Calculated properties

full matrix elements in PBEsol, on HSE06's bands gives ordered Sc₀.₂₅Al₀.₇₅N (Cm) a mobility of electrons from a full-matrix-element calculation of 600 cm²/Vs.
r²SCAN predicts that BaTaSe₃ (P6₃/mmc) has a shear modulus G of 10 GPa and an elastic modulus of 29 GPa.
r2SCAN+DMFT at 600 K with no U on the anions gives Ti₂ON (P4/mmm) a ratio of DMFT to DFT optical spectral weight up to 0.5 eV of 83 %, a visible light transmittance of a 10 nm film (DMFT) of 59 %, a DMFT solar absorptance of a flat metal surface of 19 %, a DMFT-calculated linear absorption coefficient for 633 nm light of 69.6 per μm, a R(633 nm) from DMFT of 85 % and a paramagnetic gap from the DMFT optics calculation of 0.0 eV.
r2SCAN+rVV10 with the gap of G0W0@r2SCAN, with independent particles gives Bi₃O₂S₃ (I4/mmm) (gap: G0W0, wavelength: 248, period: 100, width: 30, height: 150) a refractive index n of the film at 248 nm of 2.99 and an extinction coefficient κ of the film at a wavelength of 248 nm of 1.96.
r²SCAN gives the (0001) surface of Ti5BSb3 (P63/mcm) a surface energy γ of 1.33 J m⁻².
r²SCAN gives Sm₃CuO (Cmcm) an atomic volume of 21.6 Å^3/atom.
r²SCAN gives Hg2BeTe3 (Cmc21) a r2SCAN-BTE κl ∥ a at room temperature of 0.64 W/m-K, a lattice thermal conductivity along the b axis at room temperature (BTE, r2SCAN) of 0.74 W/m-K, a lattice thermal conductivity along the c axis at room temperature (BTE, r2SCAN) of 0.83 W/m-K, a phonon mean-free-path at a normalised accumulated thermal conductivity of 0.5 at room temperature (Peierls–Boltzmann equation, r²SCAN) of 69.1 nm, a direction-averaged phonon thermal conductivity of the isotopically pure crystal at room temperature from the Boltzmann transport equation with r2SCAN of 0.74 W/m-K and a Γ_4ph/Γ_total of heat-carrying phonons at room temperature (r2SCAN, BTE) of 25.9 %.
r²SCAN gives Y₄Al₂O (I4/mmm) a r2SCAN resistivity of a square wire of width 8 nm at room temperature, including any spin-orbit correction of 146.3 μΩ cm, a Drude relaxation time at room temperature (r2SCAN, with any spin-orbit correction) of 17.0 fs, a Ziman resistivity ρe-ph at T = 77 K of 20.05 μΩ cm, a r²SCAN intraband plasma frequency with spin-orbit coupling correction, if any of 1.60 eV, a phonon-limited TCR at room temperature (r2SCAN, including any SOC correction) of 0.358 % per K and a ρ_max/ρ_min over directions (r2SCAN, SOC-corrected where applicable) of 1.54.
the Bethe-Salpeter equation for an X-ray absorption spectrum (on r2SCAN's bands) predicts that MgCN₂ (R-3m) has a N K-edge XANES first-peak cross section (BSE) of 4.52 Mb.
AMSET, without screening, in r2SCAN with spin-orbit coupling predicts that Si3As4 (P-43m) (temperature: 600, carriers: holes, doping: 19) has a hole mobility at 600 K (AMSET) of 117 cm²/Vs, an AMSET-predicted Seebeck coefficient α at nh = 10¹⁹ cm⁻³ and T = 600 K of 509 uV/K and a (S²σ)_max for hole doping (AMSET, T = 600 K) of 125.6 μW/(cm K²).
When Hf2Pd (I4/mmm) is measured, the volume is 19.48 Å³/atom (diffraction). r²SCAN gives Hf₂Pd (I4/mmm) an atomic volume of 19.3 Å^3/atom.
r²SCAN gives Ruddlesden-Popper Sr₃Cr₂O₇ (I4/mmm) a maximum magnetic moment on an individual atom of 1.59 μB, a μ_0M_s of 0.00 T and a Fermi-level spin polarization magnitude of 0.00 %.
PBEsol predicts that PbZrO₄ (P2/c) has a bulk modulus K of 140 GPa.
G0W0@r2SCAN predicts that Na₄Au₃Ga (I4/mcm) has a τe at 2 eV (G₀W₀) of 4.2 fs, a mean free path for inelastic scattering of 2 eV electrons at the G0W0 level of 2.9 nm, a mean free path for inelastic scattering of 5 eV electrons at the G0W0 level of 0.9 nm, a G0W0 hole lifetime at 2 eV of 3.9 fs and an inelastic mean free path (IMFP) of 2 eV holes from G₀W₀ of 1.8 nm.
r²SCAN predicts that Mn4Co5Ga (P4/mmm) has a total magnetic moment per atom of 0.00 Bohr magnetons per atom.
r2SCAN, with independent particles gives Hf₂CuGe₄ (Cmcm) an extinction coefficient κ of the film at a wavelength of 365 nm of 2.92 and a refractive index n of the film at 365 nm of 2.98.
r2SCAN, intrinsic part, bands filled at 300 K gives Bi2AsSe (R-3m) a collinear spin Hall conductivity from r2SCAN with spins parallel to the spin current of 46 ħ/e S/cm and a r2SCAN SHC of 278 ħ/e S/cm.
r2SCAN+rVV10 predicts that In4Te3Se (P2/c) has a phonon mean-free-path at a normalised accumulated thermal conductivity of 0.5 at room temperature (Peierls–Boltzmann equation, r²SCAN) of 5.9 nm, a Γ_4ph/Γ_total of heat-carrying phonons at room temperature (r2SCAN, BTE) of 19.5 % and an increase in lattice thermal conductivity on isotopic purification at room temperature (dispersion-corrected r2SCAN) of 0.2 %.
r²SCAN gives the (110) surface of CaSc₄Au₅ (P4/mmm) a vacuum work function of 3.49 eV.
r²SCAN predicts that the (101) surface of LiMgAg₄ (C2/m) has a vacuum work function of 4.08 eV.
r2SCAN, for the best-conducting or the mean polarisation gives Sr₂TaNb₄O₉ (P4/mmm) (remark: above a zero of ε1 at 0.87 eV that is too damped to count) a lowest plasmon resonance energy (max-conductivity or avg. polarization) of 2.52 eV.
HSE06 gives Y3GaS2 (Immm) a computed band-gap energy of 0.00 eV.
r2SCAN+U predicts that TaWO5 (C2/c) has an E_f of -2.63 eV/atom.
r2SCAN, from the optical spectrum gives ZnSbAs (R3m) an intraband plasma energy ħω_p of 6.62 eV.